[HSE06] BiPS4 (Ibca, #73): volume per atom = 25.1 Å³ per atom; vs lab value: volume 24.13 Å³/atom (diffraction)
[BEEF-vdW] Ti4Ni2O (Fd-3m): volume per atom = 13.1 Å³ per atom; vs lab value: volume 12.98 Å³/atom (diffraction)
[HSE06+D3] Ca5(BO3)3F (Cm, #8): volume per atom = 12.3 Å³ per atom; vs lab value: volume 12.59 Å³/atom (diffraction)
[BLYP] AlBr3 (P21/c) (remark: it relaxed far from the starting structure): volume per atom = 152.3 Å³ per atom; vs lab value: volume 33.86 Å³/atom (diffraction)